InSbNi2O6 (R3): calculated and measured properties

Lattice constant c
- calculated, PBEsol: 13.98 Å
- calculated, PBE+U: 14.21 Å
- expt.: 14.017 Å (trigonal corundum-related Ni3TeO6 type, 295 K, hexagonal setting, X-ray powder diffraction)
- expt.: 14.014 Å (ordered corundum derivative (Ni3TeO6 type), powder, hexagonal setting, quoted from earlier experiment)

Curie-Weiss temperature
- calculated, r2SCAN+U: -88 K
- expt.: -184 K (from the magnetic susceptibility, on a powder)

Lattice constant a
- calculated, PBEsol: 5.204 Å
- calculated, PBE+U: 5.286 Å
- expt.: 5.216 Å (ordered corundum derivative (Ni3TeO6 type), powder, hexagonal setting, quoted from earlier experiment)

Highest zone-center phonon (calculated without LO-TO splitting)
- calculated, r2SCAN+U: 689 cm⁻¹
- calculated, CHGNet 0.3.0 (machine-learned potential): 575.2 cm⁻¹
- calculated, PBEsol: 621.6 cm⁻¹
- calculated, r²SCAN: 680.5 cm⁻¹
- expt.: 702 cm⁻¹ (single crystal, 300 K, polarized Raman scattering)